Computed values

At the GW (G0W0 from PBE) level, WSSe in P-3m1 shows a theoretical minimum direct energy gap of 2.174 eV. When WSSe (alloy, P63/mmc) is measured, the optical gap is 1.77 eV (1 layer, micro-photoluminescence peak).
According to GLLB-SC, MgGaAlO4 in Imma (+3% biaxial strain in the (001) plane) has a theoretical minimum direct energy gap of 6.537 eV.
According to LAK, BaSrW2O8 in I-4 (+1.5% biaxial strain in the (001) plane) has a theoretical minimum direct energy gap of 4.949 eV.
According to GW (G0W0 from PBE), rocksalt sodium fluoride (+2% biaxial strain in the (111) plane) has a theoretical minimum direct energy gap of 10.21 eV. In the lab, unstrained NaF (Fm-3m) shows a band gap of 11.5 eV (approximate).
According to HSE06@PBE, YSeH in P-6m2 (+2.4% uniaxial strain along [11-20], other dimensions held) has a theoretical minimum direct energy gap of 2.699 eV.
At the DFT (PBE) level, Sn2AlTaO6 in P4/mmm shows a theoretical minimum direct energy gap of 1.226 eV.
At the HSE06@PBE level, In2GaAlO6 in P-6m2 (+2.4% uniaxial strain along [0001], other dimensions held) shows a theoretical minimum direct energy gap of 3.537 eV.
According to HSE06@PBE, MgZn3O4 in Cm has a theoretical minimum direct energy gap of 3.129 eV. In experiments on MgZn3O4 (alloy, P63mc), the band gap is 3.83 eV (film, optical absorption).
According to RPBE, Na2LiInF6 in Fm-3m has a theoretical minimum direct energy gap of 5.309 eV.
According to DFT (PBEsol), CsInSe in Cmcm (remark: doubtful: it relaxed to a cell whose proportions differ from the given one's by over 8%) has a theoretical minimum direct energy gap of 0.119 eV.
At the DFT (PBE) level, Sn3Si5 in P-43m (at 2 GPa) shows a theoretical minimum direct energy gap of 0.598 eV.
At the HSE06@PBE level, Na2CO3 in C2/m (+2% biaxial strain in the (010) plane) shows a theoretical minimum direct energy gap of 5.524 eV.
According to PBEsol0, BaTiO3 (barium titanate) in C2221 (+1% uniaxial strain along [001]) has a theoretical minimum direct energy gap of 4.401 eV. When unstrained BaTiO3 (P4mm) is measured, the smallest direct gap is 3.05 eV (298 K, optical absorption).
At the DFT (PBE) level, Mg5ZnO6 in P2/m (+1.5% shear strain between [001] and [100]) shows a theoretical minimum direct energy gap of 3.576 eV.
At the PBE0@PBE level, GeSiO4 in Pc shows a theoretical minimum direct energy gap of 7.538 eV.
At the PBE0@PBE level, Rb2PtCl6 in Fm-3m (on the lattice of K2PtCl6) shows a theoretical minimum direct energy gap of 3.871 eV.
At the r2SCAN0 level, CaMg2Bi2 in P-3m1 (+1% uniaxial strain along [1-100], other dimensions held) shows a theoretical minimum direct energy gap of 2.007 eV.
At the BLYP level, Pb2ZrTiO6 (PZT 50/50) in R3m shows a theoretical minimum direct energy gap of 2.785 eV.
According to DFT (LDA), InGa3Se4 in P3m1 has a theoretical minimum direct energy gap of 0.375 eV.
At the HSE06+D3(BJ)-ATM level, InGa3As4 in P-43m (-2.4% biaxial strain in the (001) plane) shows a theoretical minimum direct energy gap of 1.051 eV. Measurements on In0.25Ga0.75As (alloy, F-43m) find a band gap of 1.18 eV (film, strained on GaAs, optical measurement).
At the HSE06@PBE level, Y3C2Br in P-3m1 shows a theoretical minimum direct energy gap of 0.853 eV.
According to r2SCANh, Cd5S2Se2Te in I-4m2 (+1.5% biaxial strain in the (100) plane, other dimensions held) has a theoretical minimum direct energy gap of 1.353 eV.
According to DFT (PBE), CsBi in P21/c (+2.25% shear strain between [001] and [010]) has a theoretical minimum direct energy gap of 0.309 eV.
At the GW (G0W0 from PBE) level, w-boron nitride in P63mc (+1.2% biaxial strain in the (0001) plane) shows a theoretical minimum direct energy gap of 9.989 eV. Experiment gives BN (hexagonal (layered), P63/mmc) a smallest direct gap of 6.42 eV (film, 300 K, photocurrent excitation spectroscopy).